First-principles data

compound & space group & system & method & remark & volume [Å³ per atom] & observed \\
\hline
TiSiC2 & P3m1, no. 156 & - & r2SCAN & - & 11.7 & - \\
CoLi7 & I4/mmm & - & MACE-MPA-0 (machine-learned potential) & - & 17.0 & - \\
lanthanum iridium zinc boride LaIr2Zn2B & P4/mmm, no. 123 & - & PBEsol & - & 16.1 & - \\
CdCN2 & I-42d, no. 122 & - & PBEsol & - & 16.6 & CdCN2 (R-3m): volume = 13.10 Å³/atom (diffraction) \\
ZnHg3S4 & Amm2 & - & HSE06 & - & 25.6 & - \\
NiAu intermetallic & P4/nmm, no. 129 & at 4 GPa & EAM (force field) & - & 13.7 & - \\
cesium silver titanium selenide Cs2Ag2TiSe4 & C222, no. 21 & - & rMS-RPBEl & - & 33.1 & - \\
Ta5VPd4 intermetallic & Cmmm, no. 65 & - & PBEsol & doubtful: it relaxed to a cell whose proportions differ from the given one's by over 8% & 15.9 & - \\
europium iron germanide EuFeGe3 & I4mm, no. 107 & - & PBEsol & - & 17.8 & - \\
yttrium copper sulfide Y3CuS6 & P-1, no. 2 & - & r²SCAN+D3(BJ)-ATM & - & 21.9 & - \\
Sc2FePd & P4/mmm & - & r2SCAN & - & 16.3 & - \\
calcium zinc telluride CaZn3Te4 & P-4m2, no. 115 & - & r2SCAN & - & 32.0 & - \\
rubidium sodium calcium hydride RbNaCaH4 & I4mm, no. 107 & - & r2SCAN & - & 18.9 & - \\
ordered Mg0.5Zn0.5O & R3m, no. 160 & at 6 GPa & rigid-ion Morse (force field) & - & 11.4 & - \\
SrPbCu2O2S2 & P3m1, no. 156 & - & optB88-vdW & - & 18.5 & - \\
ordered Cd0.8Mg0.2Se0.4Te0.6 & R3m, no. 160 & - & PBEsol & - & 31.4 & - \\